{"compound": "Na2LiRhH6", "space_group": "Fm-3m", "method": "LDA", "volume [Å³ per atom]": 8.9}
{"compound": "Ga2Al3N5", "space_group": "R3m", "system": "at p = 6 GPa", "method": "PBEsol", "volume [Å³ per atom]": 10.5}
{"compound": "Si2GeSn", "space_group": "Fmm2", "method": "PBEsol", "volume [Å³ per atom]": 25.2}
{"compound": "Ti3C2N", "space_group": "P-3m1", "system": "+0.8% uniaxial strain parallel to [1-100]", "method": "SevenNet-l3i5 (machine-learned potential)", "volume [Å³ per atom]": 10.1}
{"compound": "CsRbLi4As2", "space_group": "Pmm2", "method": "rVV10+SOC", "volume [Å³ per atom]": 26.2}
{"compound": "CuIn3N2S2", "space_group": "P-4m2", "method": "HSE06", "volume [Å³ per atom]": 18.2}
{"compound": "B2 RuAl", "space_group": "Pm-3m", "system": "-0.75% biaxial strain in the (110) plane", "method": "r2SCAN", "volume [Å³ per atom]": 13.1, "experiment": "unstrained RuAl (Pm-3m): volume 13.39 Å³/atom (diffraction)"}
{"compound": "SiC", "space_group": "Imm2", "system": "at p = 4 GPa", "method": "HSE06", "volume [Å³ per atom]": 11.0, "experiment": "SiC (R3m) at ambient pressure: volume 10.33 Å³/atom (diffraction)"}
{"compound": "In3B4P4As3", "space_group": "R3m", "method": "PBEsol", "volume [Å³ per atom]": 17.1}
{"compound": "V3W5", "space_group": "Im-3m", "system": "biaxially strained by -1.5% in the (110) plane", "method": "r2SCAN", "volume [Å³ per atom]": 14.6}
{"compound": "CaZr2Ru2", "space_group": "I4/mmm", "method": "HISS", "volume [Å³ per atom]": 21.9}
{"compound": "V3Si2Ge4", "space_group": "C2", "method": "PBEsol", "volume [Å³ per atom]": 13.6}
{"compound": "AuGeTe4", "space_group": "C2/m", "system": "biaxially strained by +2.4% in the (010) plane", "method": "rev-vdW-DF2", "volume [Å³ per atom]": 28.6}
{"compound": "In3AlN2P2", "space_group": "Amm2", "method": "PET-OMAD-S (machine-learned potential)", "volume [Å³ per atom]": 18.6}
{"compound": "MgPbSSe", "space_group": "P4/mmm", "method": "WC", "volume [Å³ per atom]": 24.2}
{"compound": "MgCuZn", "space_group": "I4mm", "method": "PET-OMAD-S (machine-learned potential)", "volume [Å³ per atom]": 14.6}
{"compound": "beta-WO3", "space_group": "Pbcn", "system": "at p = 6 GPa", "method": "SevenNet-0 (machine-learned potential)", "volume [Å³ per atom]": 12.9, "experiment": "WO3 (P21/c) at ambient pressure: volume 13.24 Å³/atom (diffraction)"}
{"compound": "CaZn2P2", "space_group": "P-3m1", "method": "PET-OMat-S (machine-learned potential)", "volume [Å³ per atom]": 19.4, "experiment": "volume 19.31 Å³/atom (diffraction)"}
{"compound": "V3In", "space_group": "Pm-3n", "method": "HSE12s", "remark": "doubtful", "volume [Å³ per atom]": 17.6}
{"compound": "ZrAgGa2", "space_group": "P4/mmm", "system": "at 1.5 GPa", "method": "PET-OMAD-S (machine-learned potential)", "volume [Å³ per atom]": 16.9}
{"compound": "CuTlSSe", "space_group": "I2_12_12_1", "method": "r2SCAN", "volume [Å³ per atom]": 23.9}
{"compound": "TaRu3Zn2", "space_group": "P4/mmm", "method": "r2SCAN", "volume [Å³ per atom]": 14.2}
{"compound": "Ga5P3As2", "space_group": "Cm", "system": "at p = 3 GPa", "method": "r2SCAN", "volume [Å³ per atom]": 20.5}
{"compound": "YScO4", "space_group": "Cm", "system": "at 9 GPa", "method": "mBEEF", "volume [Å³ per atom]": 11.4}
{"compound": "Ge", "space_group": "Ia-3", "method": "LDA", "volume [Å³ per atom]": 20.9, "experiment": "Ge (Fd-3m): volume 22.63 Å³/atom (298 K, diffraction)"}
{"compound": "ZrTi2Al4", "space_group": "I4/mmm", "method": "TM", "volume [Å³ per atom]": 17.0}
{"compound": "La3Pt6CuAu2", "space_group": "C2/m", "method": "HSE06", "volume [Å³ per atom]": 19.1}
{"compound": "A15 W3Si", "method": "r2SCAN", "volume [Å³ per atom]": 14.8}
{"compound": "Sr2SiS4", "space_group": "Ama2", "method": "PBEsol", "volume [Å³ per atom]": 24.4}
{"compound": "RuTi2", "space_group": "I4/mmm", "method": "r2SCAN", "volume [Å³ per atom]": 15.2}
{"compound": "Ba2NH", "space_group": "R3m", "method": "PET-MAD-S 1.6+D3(BJ) (machine-learned potential)", "volume [Å³ per atom]": 23.0, "experiment": "Ba2NH (R-3m): volume 23.97 Å³/atom (293 K, diffraction)"}
{"compound": "WMoS4", "space_group": "Amm2", "method": "HSE06+D3(BJ)", "volume [Å³ per atom]": 17.0}